| Compound | Symmetry | Case | Theory | V/N [Å³/atom] | expt. |
|---|---|---|---|---|---|
| KCuCrF6 | P4mm | - | r2SCAN+U | 14 | KCuCrF6 (P21/c): volume = 13.50 Å³/atom (diffraction) |
| LiNiSi2O6 | C2/c | - | r2SCAN+U | 10 | - |
| LiRhB | Fddd | - | r2SCAN | 12 | - |
| Ba2AsCl | R-3m | - | HSEsol | 36 | - |
| PbF2 (lead difluoride) | P4/nmm | - | r2SCAN | 16 | PbF2 (Fm-3m): volume = 17.38 Å³/atom (diffraction) |
| NaAlTe2 | I-42d | - | HSEsol | 33 | - |
| CaCo2NiB2 | Cmmm | spin-paired calculation | r2SCAN | 11 | - |
| LiThSi | I4/mmm | spin-paired calculation | r2SCAN | 23 | - |
| RbOsO4 | I41/a | - | r2SCAN | 19 | - |
| Mn4FeCr3F20 | P-1 | - | r2SCAN+U | 13 | - |
| AlPS | P213 | - | PBE | 17 | - |
| SrSi2 (strontium disilicide) | P-3m1 | spin-paired calculation | r2SCAN | 23 | SrSi2 (P4332): volume = 23.04 Å³/atom (diffraction) |